r2SCAN gives the Al_Ge defect in rutile germania [P42/mnm] (1/8 substitution) a lattice constant a of 4.412 Å, a lattice constant c of 2.872 Å, a mean distance from the doped site to its 6 nearest neighbours of 1.892 Å and a change in volume per atom of -0.301 %.

HSE06 predicts that Ba2ScBiO6 [Fm-3m] has a lattice constant a of 8.356 Å.

r2SCAN predicts that the Sr_Ba defect (site 1 of 2) in ZnFe2Ba3O9 [P-3m1] (1/6 substitution) has a lattice constant a of 5.553 Å, a lattice constant c of 6.846 Å, a mean distance from the doped site to its 12 nearest neighbours of 2.748 Å and a change in volume per atom of -1.395 %.

HSE06 predicts that Cr substituting for Ge in CaB2GeO6 [R-3] (1 in 4) has a lattice constant a of 4.709 Å, a lattice constant c of 15.69 Å, a mean distance from the doped site to its 6 nearest neighbours of 1.904 Å and a change in volume per atom of 0.147 %.

r2SCAN gives the Cu_In defect in D019 InTi3 (25% Cu-doped) a lattice constant a of 5.822 Å, a lattice constant c of 4.752 Å, a mean distance from the doped site to its 12 nearest neighbours of 2.886 Å and a change in volume per atom of -3.000 %.

PBEsol predicts that Ga4Ni3IrY2 [P-4m2] has a lattice constant a of 4.017 Å and a lattice constant c of 9.972 Å.

r2SCAN gives Nb substituting for Mo in MoAgCl6 [R-3] (1 in 4) a lattice constant a of 6.220 Å, a lattice constant c of 17.19 Å, a mean distance from the doped site to its 6 nearest neighbours of 2.365 Å and a change in volume per atom of 1.596 %.

r2SCAN predicts that Si substituting for C (site 4 of 4) in Ti4Ta3NbC8 [P-1] (1 in 16) has a lattice constant a of 3.147 Å, a lattice constant b of 5.453 Å, a lattice constant c of 10.41 Å, a mean distance from the doped site to its 6 nearest neighbours of 2.367 Å and a change in volume per atom of 3.142 %.

r2SCAN predicts that GeSi7 [Pmm2] has a lattice constant a of 6.370 Å, a lattice constant b of 7.700 Å and a lattice constant c of 6.668 Å.

r²SCAN+rVV10 predicts that Cl substituting for Se (next to 1 Mo and 2 V) in MoVSe4 [Pmma] (1 in 16) has a lattice constant a of 12.86 Å, a lattice constant b of 3.299 Å, a lattice constant c of 5.760 Å, a mean distance from the doped site to its 3 nearest neighbours of 2.454 Å and a change in volume per atom of -0.497 %.

As measured, HfSb2 (Pnnm) has a = 9.978, b = 14.989, c = 3.851 Å (diffraction, on the paper's own axes). r2SCAN predicts that TiAs2-type hafnium diantimonide has a lattice constant a of 9.939 Å, a lattice constant b of 15.04 Å, a lattice constant c of 3.901 Å, a density of 9.614 g/cm³, a mean distance to the nearest neighbour of 2.960 Å and a shortest distance between two atoms of 2.920 Å.

r2SCAN gives Zn substituting for Hg in Ag2HgSiSe2Te2 [C2] (1 in 4) a lattice constant a of 13.68 Å, a lattice constant b of 6.031 Å, a lattice constant c of 5.990 Å, a mean distance from the doped site to its 4 nearest neighbours of 2.645 Å and a change in volume per atom of -1.260 %.

As measured, CaCO3 (calcite, R-3c) has a density of 2.71 g/cm³ (at STP). HSE06 predicts that calcium carbonate [P-1] has a lattice constant a of 3.854 Å, a lattice constant b of 5.045 Å, a lattice constant c of 6.640 Å, a density of 2.706 g/cm³, a mean distance to the nearest neighbour of 1.491 Å and a shortest distance between two atoms of 1.272 Å.

r2SCAN gives Cr5Al [P4/mmm] (remark: doubtful) a lattice constant a of 2.982 Å, a lattice constant c of 8.919 Å, a density of 6.009 g/cm³, a mean distance to the nearest neighbour of 2.557 Å and a shortest distance between two atoms of 2.534 Å.

r2SCAN predicts that the Sb_S defect (next to 5 Cd and 1 Sn) in SnCd3S4 [P4/mmm] (1/16 substitution) has a lattice constant a of 3.954 Å, a lattice constant c of 11.22 Å, a mean distance from the doped site to its 6 nearest neighbours of 2.885 Å and a change in volume per atom of 3.026 %.

r2SCAN gives AuNb2Ta3 [P4/mmm] a lattice constant a of 3.354 Å, a lattice constant c of 9.537 Å, a density of 14.33 g/cm³, a mean distance to the nearest neighbour of 2.832 Å and a shortest distance between two atoms of 2.808 Å.

r2SCAN gives the Sn_In defect in GaInSb2 [Pmc21] (1/8 substitution) a lattice constant a of 4.510 Å, a lattice constant b of 7.796 Å, a lattice constant c of 7.337 Å, a mean distance from the doped site to its 4 nearest neighbours of 2.850 Å and a change in volume per atom of 1.218 %.

r2SCAN gives the Si_Sb defect in CuAgSb [P4/nmm] (1/8 substitution) a lattice constant a of 4.181 Å, a lattice constant c of 6.312 Å, a mean distance from the doped site to its 9 nearest neighbours of 2.654 Å and a change in volume per atom of -2.267 %.

r2SCAN gives Cd2HgSe2Te [Cm] a lattice constant a of 14.74 Å, a lattice constant b of 4.456 Å and a lattice constant c of 6.267 Å.

r2SCAN gives SnGe3SeTe3 [Pm] a lattice constant a of 7.272 Å, a lattice constant b of 4.193 Å and a lattice constant c of 7.828 Å.

r2SCAN predicts that the Sn_Y defect in M'-yttrium tantalate (1/4 substitution) has a lattice constant a of 5.112 Å, a lattice constant b of 5.541 Å, a lattice constant c of 5.285 Å, a mean distance from the doped site to its 8 nearest neighbours of 2.421 Å and a change in volume per atom of 1.082 %.

r2SCAN gives the Sn_As defect (site 2 of 2) in Ga6P3As2Sb [Cm] (1/6 substitution) a lattice constant a of 13.36 Å, a lattice constant b of 4.005 Å, a lattice constant c of 11.29 Å, a mean distance from the doped site to its 4 nearest neighbours of 2.556 Å and a change in volume per atom of 1.340 %.

r2SCAN gives In7Sc3 [P-1] a lattice constant a of 4.414 Å, a lattice constant b of 6.306 Å and a lattice constant c of 8.554 Å.

r2SCAN predicts that Zn3HgSe2Te2 [P3m1] has a lattice constant a of 4.231 Å and a lattice constant c of 14.05 Å.